First-principles data

Compound; Space group; measured; Method; Volume [Å³/atom]
BaHgTe2; R-3m; -; PBE; 36.8
α-scandium; -; volume = 24.97 Å³/atom (diffraction); r2SCAN; 25.0